DFT results

t-zirconium oxide, +2% biaxial strain in the (100) plane by G0W0+BSE => E_b (lowest direct exciton) 0.376 eV, energy of the first bright exciton 5.350 eV, index of refraction n at a wavelength of 589 nm accounting for electron-hole attraction 2.334; vs experiment: ZrO2 (tetragonal, P42/nmc): refractive index 2.05 (film, visible region, approximate)
wolframite-type gallium orthotantalate, +1.2% biaxial strain in the (001) plane by HSE06 => calculated VBM–CBM gap 5.18 eV; vs experiment: unstrained GaTaO4 (P2/c): band gap 4.61 eV (powder, diffuse reflectance)
Ti₂Zr₂SiGe [Imma, orthorhombic] by HSE06 => longitudinal sound speed in the polycrystalline material 6.286 km s⁻¹, S-wave velocity of the polycrystalline material 3.425 km s⁻¹, Debye temperature derived from elastic moduli 436.1 K
Bi₄S₄I₃Cl [P3m1, trigonal] by PET-OMat-S+D3(BJ) (machine-learned potential) => isotropic shear modulus μ (Hill approximation) 11.97 GPa, Young's modulus (Voigt–Reuss–Hill average) 30.46 GPa, C11 57.64 GPa, C12 19.48 GPa, C13 10.03 GPa, C33 25.53 GPa
wurtzite zinc telluride, +2.4% biaxial strain in the (0001) plane, other dimensions held by GW (G0W0@r2SCAN) => calculated VBM–CBM gap 2.25 eV; vs experiment: ZnTe (P63mc): band gap 2.3 eV (nanostructure, micro-photoluminescence of single nanowires at room temperature)
TiPt3In2 [P4/mmm] by optB86b-vdW => average DOS within approximately ±0.2 eV of the Fermi level 0.372 states/eV per atom
Zn₄Mg₄S₅Se₃ [R3m, rhombohedral] by PBEsol (remark: without LO-TO splitting) => highest optical phonon frequency at Γ 399 cm^-1
Na2In4I3Cl3 [C2] by PBEsol => average volume per atom 30.8 Å^3/atom
gallia [Pbcn, orthorhombic] by optB88-vdW => calculated VBM–CBM gap 2.26 eV; vs experiment: Ga2O3 (beta, monoclinic, C2/m): band gap 4.85 eV
Ni₆TiZr [Cmmm, orthorhombic] by r2SCAN (remark: without LO-TO splitting) => highest optical phonon frequency at Γ 263 cm^-1
Y2SbSe [R-3m] by mBEEF => average volume per atom 26.9 Å^3/atom
Zn₂CdTe₃ [P3m1, trigonal], at 1.5 GPa by HSE06 => average volume per atom 30.1 Å^3/atom
AlBi₂Ca₂BO₈ [Cm, monoclinic] by HSE06 => calculated VBM–CBM gap 4.23 eV
SnSi₃ [R3m, rhombohedral], -0.8% biaxial strain in the (0001) plane by GFN1-xTB (tight binding) => average volume per atom 23.9 Å^3/atom
TiSiC₂ [P4̄m2, tetragonal], +1.6% uniaxial strain along [100] by r2SCAN => min. optical phonon freq. at Γ (imag. as negative) 274.2 cm^-1, directionally averaged lattice thermal conductivity κ_L at 300 K 99.76 W m-1 K-1, κ_lat ⊥ c at 300 K 115.7 W m-1 K-1, c-axis phonon thermal conductivity κ_ph at T = 300 K 67.95 W m-1 K-1, average lattice thermal conductivity of the isotopically pure crystal at 300 K 110.6 W m-1 K-1
HfNb2N [P4/nmm] by HSE06 => min. optical phonon freq. at Γ (imag. as negative) 75.03 cm^-1
Lu₃AsS₂ [P3̄m1, trigonal] by LDA => average DOS within approximately ±0.2 eV of the Fermi level 0.333 states/eV per atom
Pd₂P [Fm3̄m, cubic], on the lattice of Cu2P by PBEsol => min. optical phonon freq. at Γ (imag. as negative) 222.1 cm^-1, EPC constant λ 0.632, mean free path l_e of conduction electrons at 300 K 7.110 nm
Ta3Cr2 [I4/mmm], on the lattice of Ta3Mo2 by PET-OMat-S (machine-learned potential) => min. optical phonon freq. at Γ (imag. as negative) 47.80 cm^-1
HfZr3V4N4 [I4mm] by r2SCAN (remark: without LO-TO splitting) => highest optical phonon frequency at Γ 543 cm^-1
Cs₃Cl₂I [P3̄m1, trigonal] by r2SCAN => formation energy per atom -2.11 eV/atom
Ga₂Pt₃Mn [P3̄m1, trigonal] by r2SCAN+rVV10 (remark: not the ground state) => formation energy per atom -0.66 eV/atom
Pt₇PdGe₂ [Cm, monoclinic] by HSE06 => calculated VBM–CBM gap 0.00 eV
zinc-blende boron monophosphide [F4̄3m, cubic], -3% biaxial strain in the (110) plane, other dimensions held by r2SCAN => calculated VBM–CBM gap 0.97 eV; vs experiment: unstrained BP (adamantine, F-43m): band gap 2.0 eV (300 K)
SiSSe [Cc] by MS1 => calculated E_g^dir 3.518 eV
Rb6Au2IBr3 [C2] by PET-MAD-S 1.6+D3(BJ) (machine-learned potential) => incompressibility 13 GPa
AlCoIrTa [R3m, rhombohedral] by N12 => formation energy per atom -0.65 eV/atom
GaNaCs₂Br₆ [Fm3̄m, cubic], on the lattice of Cs2NaInBr6 by HSE06 => calculated VBM–CBM gap 2.69 eV
Al₃GaN₂Sb₂ [Cmm2, orthorhombic] by HSE06 => calculated VBM–CBM gap 0.00 eV
Ni₂PtSc [P4/mmm, tetragonal], at 10 GPa by PBEsol+SOC => magnetic moment per atom 0.08 μB per atom
NbTa₂ZrB₄ [Pmm2, orthorhombic] by PET-MAD-S 1.6 (machine-learned potential) => min. optical phonon freq. at Γ (imag. as negative) 115.5 cm^-1
CuYBaSe₃ [Cmcm, orthorhombic], -1% biaxial strain in the (001) plane by PBEsol (remark: without LO-TO splitting) => highest optical phonon frequency at Γ 207 cm^-1